compound; space group; case; theory; cell volume per atom [Å³ per atom]; experimental value
HfZrAu2Ga2; P-6m2; -; r2SCAN meta-GGA; 18; -
6H-BaRuO3; P63/mmc; -; r2SCAN meta-GGA; 13; BaRuO3 (R-3m): volume 13.78 Å³/atom (diffraction)
NbCu4Sn; F-43m; NSP calculation; r2SCAN meta-GGA; 14; -
Sm2OSe2; P21/c; -; r²SCAN+rVV10; 22; -